hexagonal MgRh₆Ge₄ in P6̄m2; r2SCAN; calculated E_gap: 0.00 eV
TaIrSi in F-43m; r2SCAN; V/N: 17.3 Å^3/atom; vs experiment: TaIrSi (Pnma): volume 14.64 Å³/atom (diffraction)